crystal	symmetry	observed	method	result
LaCu3Al2	Cmmm	-	r2SCAN	phonon-limited resistivity at 300 K along the best direction in r2SCAN 13.98 μΩ cm; ratio of the highest to the lowest resistivity by direction in r2SCAN 1.34; phonon-limited resistivity at 77 K by Ziman's formula in r2SCAN 2.43 μΩ cm; rise of the phonon-limited resistivity with temperature at 300 K in r2SCAN 0.367 % per K; Drude lifetime of the electrons at 300 K in r2SCAN 12.3 fs; plasma energy in r2SCAN 4.99 eV
CsCl4	I41/amd	-	r2SCAN+rVV10	volume 31.3 Å³ per atom
Sr3SnI8	R-3m	-	HSE06	computed least direct gap 2.80 eV
LiPO3	Cc	LiPO3 (P21/c): volume 11.91 Å³/atom (diffraction)	r2SCAN+rVV10	volume 13.5 Å³ per atom
KLaF4	Cm	-	HSE06	computed least direct gap 9.29 eV
CsSnF3	Pm-3m	-	HSE06	computed band gap 2.32 eV
ZrTeSe	P3m1	-	rev-vdW-DF2	density 5.97 g/cm³; energy above competing phases 2 meV/atom; states at Fermi level 0.23 per eV per atom
BaBiPoTe2	P4/nmm	-	r2SCAN	width of the hyperbolic range of photon energy 2.48 eV; chroma C* 9; lightness L* 85; redness a* -4; yellowness b* 9; least plasma energy over polarisations 0.10 eV
Ca2RhH6	Fm-3m	-	r2SCAN+rVV10	density 3.43 g/cm³; cohesive energy 3.35 eV/atom; states at Fermi level 0.151 per eV per atom
Ba3UO6	R-3	-	r2SCAN	density 6.13 g/cm³; energy above competing phases 15 meV/atom; cohesive energy 6.14 eV/atom
TiP-type HfAs	-	-	PBEsol	product of λ and the phonons' mean square energy 62 meV²; logarithmic mean energy of the phonons that couple 12.9 meV; thermodynamic critical field at 0 K 0 mT
NiHg2In2	Pn-3m	-	r2SCAN, from the optical spectrum	plasma energy of the free electrons 6.29 eV